With r2SCAN+U, we obtain for V₆Si₄O₁₇ [P1] (temperature: 300) (remark: without scattering by spins) a lattice thermal conductivity along the most conductive direction at 300 K (BTE, r2SCAN+U) of 10.16 W m⁻¹ K⁻¹, an average κL at 300 K without isotope scattering (r2SCAN+U, phonon BTE) of 7.33 W m⁻¹ K⁻¹, a κph,a (300 K, r2SCAN+U BTE) of 10.09 W m⁻¹ K⁻¹, a lattice thermal conductivity along the b axis at 300 K (BTE, r2SCAN+U) of 9.28 W m⁻¹ K⁻¹ and a c-axis lattice thermal conductivity at 300 K from the Boltzmann transport equation with r2SCAN+U of 3.22 W m⁻¹ K⁻¹.
With r2SCAN+U, we obtain for mullite-type BiMn₂O₅ (temperature: 300) (remark: without scattering by spins) a lattice thermal conductivity along the most conductive direction at 300 K (BTE, r2SCAN+U) of 5.90 W m⁻¹ K⁻¹, an average κL at 300 K without isotope scattering (r2SCAN+U, phonon BTE) of 5.46 W m⁻¹ K⁻¹, a κph,a (300 K, r2SCAN+U BTE) of 4.56 W m⁻¹ K⁻¹, a lattice thermal conductivity along the b axis at 300 K (BTE, r2SCAN+U) of 5.90 W m⁻¹ K⁻¹ and a c-axis lattice thermal conductivity at 300 K from the Boltzmann transport equation with r2SCAN+U of 5.84 W m⁻¹ K⁻¹.
Calculations on Ag2CuCo3O6 [P-3m1] (temperature: 300) with r2SCAN+U yield a lattice thermal conductivity along the most conductive direction at 300 K (BTE, r2SCAN+U) of 88.19 W m⁻¹ K⁻¹, an average κL at 300 K without isotope scattering (r2SCAN+U, phonon BTE) of 69.97 W m⁻¹ K⁻¹, a Γ_4ph/Γ_total of heat-carrying phonons at 300 K (r2SCAN+U, BTE) of 8.3 %, a r2SCAN+U BTE phonon MFP at 50% thermal conductivity accumulation at 300 K of 82.4 nm, a κph,a (300 K, r2SCAN+U BTE) of 88.19 W m⁻¹ K⁻¹ and a lattice thermal conductivity along the b axis at 300 K (BTE, r2SCAN+U) of 88.19 W m⁻¹ K⁻¹.
Calculations on LiCuO2 [I4/m] (temperature: 300) with r2SCAN+U yield a lattice thermal conductivity along the most conductive direction at 300 K (BTE, r2SCAN+U) of 83.80 W m⁻¹ K⁻¹, an average κL at 300 K without isotope scattering (r2SCAN+U, phonon BTE) of 31.46 W m⁻¹ K⁻¹, a Γ_4ph/Γ_total of heat-carrying phonons at 300 K (r2SCAN+U, BTE) of 9.5 %, a r2SCAN+U BTE phonon MFP at 50% thermal conductivity accumulation at 300 K of 54.6 nm, a κph,a (300 K, r2SCAN+U BTE) of 4.53 W m⁻¹ K⁻¹ and a lattice thermal conductivity along the b axis at 300 K (BTE, r2SCAN+U) of 4.53 W m⁻¹ K⁻¹.
Calculations on MgNiO₂ [R3̄m] (temperature: 300) with r2SCAN+U (remark: without scattering by spins) yield a lattice thermal conductivity along the most conductive direction at 300 K (BTE, r2SCAN+U) of 26.84 W m⁻¹ K⁻¹, an average κL at 300 K without isotope scattering (r2SCAN+U, phonon BTE) of 26.69 W m⁻¹ K⁻¹, a κph,a (300 K, r2SCAN+U BTE) of 26.84 W m⁻¹ K⁻¹, a lattice thermal conductivity along the b axis at 300 K (BTE, r2SCAN+U) of 26.84 W m⁻¹ K⁻¹ and a c-axis lattice thermal conductivity at 300 K from the Boltzmann transport equation with r2SCAN+U of 21.80 W m⁻¹ K⁻¹.
Calculations on MoO₃ [P2₁] (temperature: 300) with r2SCAN+U yield a lattice thermal conductivity along the most conductive direction at 300 K (BTE, r2SCAN+U) of 4.34 W m⁻¹ K⁻¹, an average κL at 300 K without isotope scattering (r2SCAN+U, phonon BTE) of 3.61 W m⁻¹ K⁻¹, a Γ_4ph/Γ_total of heat-carrying phonons at 300 K (r2SCAN+U, BTE) of 7.1 %, a r2SCAN+U BTE phonon MFP at 50% thermal conductivity accumulation at 300 K of 12.3 nm, a κph,a (300 K, r2SCAN+U BTE) of 3.13 W m⁻¹ K⁻¹ and a lattice thermal conductivity along the b axis at 300 K (BTE, r2SCAN+U) of 4.34 W m⁻¹ K⁻¹.
With r2SCAN+U, we obtain for Mg₃VO₄ [Pm3̄m] (temperature: 300) (remark: without scattering by spins) a lattice thermal conductivity along the most conductive direction at 300 K (BTE, r2SCAN+U) of 44.59 W m⁻¹ K⁻¹, an average κL at 300 K without isotope scattering (r2SCAN+U, phonon BTE) of 46.85 W m⁻¹ K⁻¹, a κph,a (300 K, r2SCAN+U BTE) of 44.59 W m⁻¹ K⁻¹, a lattice thermal conductivity along the b axis at 300 K (BTE, r2SCAN+U) of 44.59 W m⁻¹ K⁻¹ and a c-axis lattice thermal conductivity at 300 K from the Boltzmann transport equation with r2SCAN+U of 44.59 W m⁻¹ K⁻¹.
With r2SCAN+U, we obtain for 3R-AgCoO₂ (temperature: 300) a lattice thermal conductivity along the most conductive direction at 300 K (BTE, r2SCAN+U) of 97.57 W m⁻¹ K⁻¹, an average κL at 300 K without isotope scattering (r2SCAN+U, phonon BTE) of 80.24 W m⁻¹ K⁻¹, a Γ_4ph/Γ_total of heat-carrying phonons at 300 K (r2SCAN+U, BTE) of 10.0 %, a r2SCAN+U BTE phonon MFP at 50% thermal conductivity accumulation at 300 K of 100.5 nm, a κph,a (300 K, r2SCAN+U BTE) of 97.57 W m⁻¹ K⁻¹ and a lattice thermal conductivity along the b axis at 300 K (BTE, r2SCAN+U) of 97.57 W m⁻¹ K⁻¹.
Calculations on AlWO₄ [C2/m] (temperature: 300, grain: 20) with r2SCAN+U yield a lattice thermal conductivity along the most conductive direction at 300 K (BTE, r2SCAN+U) of 44.45 W m⁻¹ K⁻¹, an average κL at 300 K without isotope scattering (r2SCAN+U, phonon BTE) of 32.64 W m⁻¹ K⁻¹, a Γ_4ph/Γ_total of heat-carrying phonons at 300 K (r2SCAN+U, BTE) of 2.0 %, a r2SCAN+U BTE phonon MFP at 50% thermal conductivity accumulation at 300 K of 69.9 nm, a κph,a (300 K, r2SCAN+U BTE) of 24.98 W m⁻¹ K⁻¹ and a lattice thermal conductivity along the b axis at 300 K (BTE, r2SCAN+U) of 44.45 W m⁻¹ K⁻¹.
Calculations on CuHg₃O₄ [C2/c] (temperature: 300) with r2SCAN+U (remark: without scattering by spins) yield a lattice thermal conductivity along the most conductive direction at 300 K (BTE, r2SCAN+U) of 2.46 W m⁻¹ K⁻¹, an average κL at 300 K without isotope scattering (r2SCAN+U, phonon BTE) of 2.18 W m⁻¹ K⁻¹, a κph,a (300 K, r2SCAN+U BTE) of 2.11 W m⁻¹ K⁻¹, a lattice thermal conductivity along the b axis at 300 K (BTE, r2SCAN+U) of 2.03 W m⁻¹ K⁻¹ and a c-axis lattice thermal conductivity at 300 K from the Boltzmann transport equation with r2SCAN+U of 2.33 W m⁻¹ K⁻¹.
With r2SCAN+U, we obtain for ZnNi3O4 [Pm-3m] (temperature: 300) (remark: without scattering by spins) a lattice thermal conductivity along the most conductive direction at 300 K (BTE, r2SCAN+U) of 28.77 W m⁻¹ K⁻¹, an average κL at 300 K without isotope scattering (r2SCAN+U, phonon BTE) of 29.44 W m⁻¹ K⁻¹, a κph,a (300 K, r2SCAN+U BTE) of 28.77 W m⁻¹ K⁻¹, a lattice thermal conductivity along the b axis at 300 K (BTE, r2SCAN+U) of 28.77 W m⁻¹ K⁻¹ and a c-axis lattice thermal conductivity at 300 K from the Boltzmann transport equation with r2SCAN+U of 28.77 W m⁻¹ K⁻¹.
Calculations on MoBO3 [R-3c] (temperature: 300) with r2SCAN+U (remark: without scattering by spins) yield a lattice thermal conductivity along the most conductive direction at 300 K (BTE, r2SCAN+U) of 39.13 W m⁻¹ K⁻¹, an average κL at 300 K without isotope scattering (r2SCAN+U, phonon BTE) of 40.60 W m⁻¹ K⁻¹, a κph,a (300 K, r2SCAN+U BTE) of 39.13 W m⁻¹ K⁻¹, a lattice thermal conductivity along the b axis at 300 K (BTE, r2SCAN+U) of 39.13 W m⁻¹ K⁻¹ and a c-axis lattice thermal conductivity at 300 K from the Boltzmann transport equation with r2SCAN+U of 34.40 W m⁻¹ K⁻¹.
With r2SCAN+U, we obtain for LiMoO2 [R-3m] (temperature: 300) (remark: without scattering by spins) a lattice thermal conductivity along the most conductive direction at 300 K (BTE, r2SCAN+U) of 7.99 W m⁻¹ K⁻¹, an average κL at 300 K without isotope scattering (r2SCAN+U, phonon BTE) of 6.89 W m⁻¹ K⁻¹, a κph,a (300 K, r2SCAN+U BTE) of 7.99 W m⁻¹ K⁻¹, a lattice thermal conductivity along the b axis at 300 K (BTE, r2SCAN+U) of 7.99 W m⁻¹ K⁻¹ and a c-axis lattice thermal conductivity at 300 K from the Boltzmann transport equation with r2SCAN+U of 4.34 W m⁻¹ K⁻¹.
Calculations on Ni₂SiO₄ [Fd3̄m] (temperature: 300) with r2SCAN+U+rVV10 (remark: without scattering by spins) yield a lattice thermal conductivity along the most conductive direction at 300 K (BTE, r2SCAN+U) of 30.89 W m⁻¹ K⁻¹, an average κL at 300 K without isotope scattering (r2SCAN+U, phonon BTE) of 31.74 W m⁻¹ K⁻¹, a κph,a (300 K, r2SCAN+U BTE) of 30.89 W m⁻¹ K⁻¹, a lattice thermal conductivity along the b axis at 300 K (BTE, r2SCAN+U) of 30.89 W m⁻¹ K⁻¹ and a c-axis lattice thermal conductivity at 300 K from the Boltzmann transport equation with r2SCAN+U of 30.89 W m⁻¹ K⁻¹.
Calculations on Ag₃Cu₅O₄ [C2/m] (temperature: 300) with r2SCAN+U yield a lattice thermal conductivity along the most conductive direction at 300 K (BTE, r2SCAN+U) of 1.65 W m⁻¹ K⁻¹, an average κL at 300 K without isotope scattering (r2SCAN+U, phonon BTE) of 1.37 W m⁻¹ K⁻¹, a Γ_4ph/Γ_total of heat-carrying phonons at 300 K (r2SCAN+U, BTE) of 26.0 %, a r2SCAN+U BTE phonon MFP at 50% thermal conductivity accumulation at 300 K of 2.7 nm, a κph,a (300 K, r2SCAN+U BTE) of 1.60 W m⁻¹ K⁻¹ and a lattice thermal conductivity along the b axis at 300 K (BTE, r2SCAN+U) of 1.42 W m⁻¹ K⁻¹.
Calculations on BaMoO₄ [P2₁/c] (temperature: 300) with r2SCAN+U yield a lattice thermal conductivity along the most conductive direction at 300 K (BTE, r2SCAN+U) of 0.88 W m⁻¹ K⁻¹, an average κL at 300 K without isotope scattering (r2SCAN+U, phonon BTE) of 0.77 W m⁻¹ K⁻¹, a Γ_4ph/Γ_total of heat-carrying phonons at 300 K (r2SCAN+U, BTE) of 19.6 %, a r2SCAN+U BTE phonon MFP at 50% thermal conductivity accumulation at 300 K of 2.7 nm, a κph,a (300 K, r2SCAN+U BTE) of 0.59 W m⁻¹ K⁻¹ and a lattice thermal conductivity along the b axis at 300 K (BTE, r2SCAN+U) of 0.88 W m⁻¹ K⁻¹.
Calculations on magnesiochromite (MgCr₂O₄) (temperature: 300) with r2SCAN+U (remark: without scattering by spins) yield a lattice thermal conductivity along the most conductive direction at 300 K (BTE, r2SCAN+U) of 58.20 W m⁻¹ K⁻¹, an average κL at 300 K without isotope scattering (r2SCAN+U, phonon BTE) of 59.66 W m⁻¹ K⁻¹, a κph,a (300 K, r2SCAN+U BTE) of 58.20 W m⁻¹ K⁻¹, a lattice thermal conductivity along the b axis at 300 K (BTE, r2SCAN+U) of 58.20 W m⁻¹ K⁻¹ and a c-axis lattice thermal conductivity at 300 K from the Boltzmann transport equation with r2SCAN+U of 58.20 W m⁻¹ K⁻¹.
With r2SCAN+U, we obtain for KCuO₂ [Cmcm] (temperature: 300) a lattice thermal conductivity along the most conductive direction at 300 K (BTE, r2SCAN+U) of 13.32 W m⁻¹ K⁻¹, an average κL at 300 K without isotope scattering (r2SCAN+U, phonon BTE) of 6.35 W m⁻¹ K⁻¹, a Γ_4ph/Γ_total of heat-carrying phonons at 300 K (r2SCAN+U, BTE) of 14.6 %, a r2SCAN+U BTE phonon MFP at 50% thermal conductivity accumulation at 300 K of 8.4 nm, a κph,a (300 K, r2SCAN+U BTE) of 2.07 W m⁻¹ K⁻¹ and a lattice thermal conductivity along the b axis at 300 K (BTE, r2SCAN+U) of 3.41 W m⁻¹ K⁻¹.
With r2SCAN+U, we obtain for RbCrV₃O₈ [Cm] (temperature: 300) (remark: without scattering by spins) a lattice thermal conductivity along the most conductive direction at 300 K (BTE, r2SCAN+U) of 13.62 W m⁻¹ K⁻¹, an average κL at 300 K without isotope scattering (r2SCAN+U, phonon BTE) of 7.62 W m⁻¹ K⁻¹, a κph,a (300 K, r2SCAN+U BTE) of 4.31 W m⁻¹ K⁻¹, a lattice thermal conductivity along the b axis at 300 K (BTE, r2SCAN+U) of 13.62 W m⁻¹ K⁻¹ and a c-axis lattice thermal conductivity at 300 K from the Boltzmann transport equation with r2SCAN+U of 4.79 W m⁻¹ K⁻¹.
Calculations on PbCoGeO₄ [P2₁] (temperature: 300) with r2SCAN+U (remark: without scattering by spins) yield a lattice thermal conductivity along the most conductive direction at 300 K (BTE, r2SCAN+U) of 1.14 W m⁻¹ K⁻¹, an average κL at 300 K without isotope scattering (r2SCAN+U, phonon BTE) of 1.03 W m⁻¹ K⁻¹, a κph,a (300 K, r2SCAN+U BTE) of 0.97 W m⁻¹ K⁻¹, a lattice thermal conductivity along the b axis at 300 K (BTE, r2SCAN+U) of 1.14 W m⁻¹ K⁻¹ and a c-axis lattice thermal conductivity at 300 K from the Boltzmann transport equation with r2SCAN+U of 0.99 W m⁻¹ K⁻¹.
With r2SCAN+U, we obtain for VO [Pmmn] (temperature: 300) (remark: without scattering by spins) a lattice thermal conductivity along the most conductive direction at 300 K (BTE, r2SCAN+U) of 70.02 W m⁻¹ K⁻¹, an average κL at 300 K without isotope scattering (r2SCAN+U, phonon BTE) of 59.81 W m⁻¹ K⁻¹, a κph,a (300 K, r2SCAN+U BTE) of 70.02 W m⁻¹ K⁻¹, a lattice thermal conductivity along the b axis at 300 K (BTE, r2SCAN+U) of 57.47 W m⁻¹ K⁻¹ and a c-axis lattice thermal conductivity at 300 K from the Boltzmann transport equation with r2SCAN+U of 51.81 W m⁻¹ K⁻¹.
Calculations on Zn3MnO4 [Pmn21] (temperature: 300) with r2SCAN+U (remark: without scattering by spins) yield a lattice thermal conductivity along the most conductive direction at 300 K (BTE, r2SCAN+U) of 28.79 W m⁻¹ K⁻¹, an average κL at 300 K without isotope scattering (r2SCAN+U, phonon BTE) of 29.30 W m⁻¹ K⁻¹, a κph,a (300 K, r2SCAN+U BTE) of 26.77 W m⁻¹ K⁻¹, a lattice thermal conductivity along the b axis at 300 K (BTE, r2SCAN+U) of 27.08 W m⁻¹ K⁻¹ and a c-axis lattice thermal conductivity at 300 K from the Boltzmann transport equation with r2SCAN+U of 28.79 W m⁻¹ K⁻¹.
Calculations on LiIrMo₃O₈ [P6₃mc] (temperature: 300) with r2SCAN+U yield a lattice thermal conductivity along the most conductive direction at 300 K (BTE, r2SCAN+U) of 26.66 W m⁻¹ K⁻¹, an average κL at 300 K without isotope scattering (r2SCAN+U, phonon BTE) of 25.19 W m⁻¹ K⁻¹, a Γ_4ph/Γ_total of heat-carrying phonons at 300 K (r2SCAN+U, BTE) of 1.5 %, a r2SCAN+U BTE phonon MFP at 50% thermal conductivity accumulation at 300 K of 148.9 nm, a κph,a (300 K, r2SCAN+U BTE) of 26.66 W m⁻¹ K⁻¹ and a lattice thermal conductivity along the b axis at 300 K (BTE, r2SCAN+U) of 26.66 W m⁻¹ K⁻¹.
With r2SCAN+U, we obtain for LuCu₆Ta₇O₂₂ [C2] (temperature: 300) a lattice thermal conductivity along the most conductive direction at 300 K (BTE, r2SCAN+U) of 2.25 W m⁻¹ K⁻¹, an average κL at 300 K without isotope scattering (r2SCAN+U, phonon BTE) of 1.99 W m⁻¹ K⁻¹, a Γ_4ph/Γ_total of heat-carrying phonons at 300 K (r2SCAN+U, BTE) of 15.3 %, a r2SCAN+U BTE phonon MFP at 50% thermal conductivity accumulation at 300 K of 3.7 nm, a κph,a (300 K, r2SCAN+U BTE) of 2.11 W m⁻¹ K⁻¹ and a lattice thermal conductivity along the b axis at 300 K (BTE, r2SCAN+U) of 2.25 W m⁻¹ K⁻¹.
With r2SCAN+U, we obtain for triclinic perovskite BiNiO₃ (temperature: 300) (remark: without scattering by spins) a lattice thermal conductivity along the most conductive direction at 300 K (BTE, r2SCAN+U) of 3.88 W m⁻¹ K⁻¹, an average κL at 300 K without isotope scattering (r2SCAN+U, phonon BTE) of 3.22 W m⁻¹ K⁻¹, a κph,a (300 K, r2SCAN+U BTE) of 3.54 W m⁻¹ K⁻¹, a lattice thermal conductivity along the b axis at 300 K (BTE, r2SCAN+U) of 2.97 W m⁻¹ K⁻¹ and a c-axis lattice thermal conductivity at 300 K from the Boltzmann transport equation with r2SCAN+U of 3.11 W m⁻¹ K⁻¹.
With r2SCAN+U, we obtain for SrWO₄ [P2₁/c] (temperature: 300) a lattice thermal conductivity along the most conductive direction at 300 K (BTE, r2SCAN+U) of 1.36 W m⁻¹ K⁻¹, a Γ_4ph/Γ_total of heat-carrying phonons at 300 K (r2SCAN+U, BTE) of 12.8 %, a r2SCAN+U BTE phonon MFP at 50% thermal conductivity accumulation at 300 K of 8.3 nm, a κph,a (300 K, r2SCAN+U BTE) of 0.91 W m⁻¹ K⁻¹, a lattice thermal conductivity along the b axis at 300 K (BTE, r2SCAN+U) of 1.26 W m⁻¹ K⁻¹ and a c-axis lattice thermal conductivity at 300 K from the Boltzmann transport equation with r2SCAN+U of 1.35 W m⁻¹ K⁻¹. As measured, SrWO4 (I41/a) has a thermal conductivity of 3.133 W/(m K) (in the basal plane, 303.15 K, laser flash diffusivity with DSC specific heat). As measured, SrWO4 (scheelite, I41/a) has a thermal conductivity of 2.948 W/(m K) (along c).
Calculations on Cu₂Zn₃(AsO₄)₃ [C2/c] (temperature: 300) with r2SCAN+U (remark: without scattering by spins) yield a lattice thermal conductivity along the most conductive direction at 300 K (BTE, r2SCAN+U) of 2.93 W m⁻¹ K⁻¹, an average κL at 300 K without isotope scattering (r2SCAN+U, phonon BTE) of 2.23 W m⁻¹ K⁻¹, a κph,a (300 K, r2SCAN+U BTE) of 2.83 W m⁻¹ K⁻¹, a lattice thermal conductivity along the b axis at 300 K (BTE, r2SCAN+U) of 1.72 W m⁻¹ K⁻¹ and a c-axis lattice thermal conductivity at 300 K from the Boltzmann transport equation with r2SCAN+U of 2.01 W m⁻¹ K⁻¹.
Calculations on La₂Ti₂O₇ [P2₁] (temperature: 300) with r2SCAN+U yield a lattice thermal conductivity along the most conductive direction at 300 K (BTE, r2SCAN+U) of 2.42 W m⁻¹ K⁻¹, an average κL at 300 K without isotope scattering (r2SCAN+U, phonon BTE) of 1.95 W m⁻¹ K⁻¹, a Γ_4ph/Γ_total of heat-carrying phonons at 300 K (r2SCAN+U, BTE) of 8.9 %, a r2SCAN+U BTE phonon MFP at 50% thermal conductivity accumulation at 300 K of 11.5 nm, a κph,a (300 K, r2SCAN+U BTE) of 2.42 W m⁻¹ K⁻¹ and a lattice thermal conductivity along the b axis at 300 K (BTE, r2SCAN+U) of 2.20 W m⁻¹ K⁻¹.
Calculations on K₂Cu₃(SeO₃)₄ [P1̄] (temperature: 300) with r2SCAN+U (remark: without scattering by spins) yield a lattice thermal conductivity along the most conductive direction at 300 K (BTE, r2SCAN+U) of 1.13 W m⁻¹ K⁻¹, an average κL at 300 K without isotope scattering (r2SCAN+U, phonon BTE) of 0.78 W m⁻¹ K⁻¹, a κph,a (300 K, r2SCAN+U BTE) of 0.76 W m⁻¹ K⁻¹, a lattice thermal conductivity along the b axis at 300 K (BTE, r2SCAN+U) of 0.84 W m⁻¹ K⁻¹ and a c-axis lattice thermal conductivity at 300 K from the Boltzmann transport equation with r2SCAN+U of 0.49 W m⁻¹ K⁻¹.
Calculations on CuPdO₂ [Pmmm] (temperature: 300) with r2SCAN+U (remark: without scattering by electrons or spins) yield a lattice thermal conductivity along the most conductive direction at 300 K (BTE, r2SCAN+U) of 70.79 W m⁻¹ K⁻¹, an average κL at 300 K without isotope scattering (r2SCAN+U, phonon BTE) of 53.05 W m⁻¹ K⁻¹, a κph,a (300 K, r2SCAN+U BTE) of 42.20 W m⁻¹ K⁻¹, a lattice thermal conductivity along the b axis at 300 K (BTE, r2SCAN+U) of 70.79 W m⁻¹ K⁻¹ and a c-axis lattice thermal conductivity at 300 K from the Boltzmann transport equation with r2SCAN+U of 35.78 W m⁻¹ K⁻¹.
Calculations on CuTeCl₅ [C2] (temperature: 300) with r2SCAN+U+rVV10 yield a lattice thermal conductivity along the most conductive direction at 300 K (BTE, r2SCAN+U) of 0.93 W m⁻¹ K⁻¹, an average κL at 300 K without isotope scattering (r2SCAN+U, phonon BTE) of 0.74 W m⁻¹ K⁻¹, a Γ_4ph/Γ_total of heat-carrying phonons at 300 K (r2SCAN+U, BTE) of 16.6 %, a r2SCAN+U BTE phonon MFP at 50% thermal conductivity accumulation at 300 K of 10.6 nm, a κph,a (300 K, r2SCAN+U BTE) of 0.81 W m⁻¹ K⁻¹ and a lattice thermal conductivity along the b axis at 300 K (BTE, r2SCAN+U) of 0.52 W m⁻¹ K⁻¹.
Calculations on MgVO₂ [P4/mmm] (temperature: 300) with r2SCAN+U (remark: without scattering by spins) yield a lattice thermal conductivity along the most conductive direction at 300 K (BTE, r2SCAN+U) of 43.79 W m⁻¹ K⁻¹, an average κL at 300 K without isotope scattering (r2SCAN+U, phonon BTE) of 42.65 W m⁻¹ K⁻¹, a κph,a (300 K, r2SCAN+U BTE) of 43.79 W m⁻¹ K⁻¹, a lattice thermal conductivity along the b axis at 300 K (BTE, r2SCAN+U) of 43.79 W m⁻¹ K⁻¹ and a c-axis lattice thermal conductivity at 300 K from the Boltzmann transport equation with r2SCAN+U of 35.75 W m⁻¹ K⁻¹.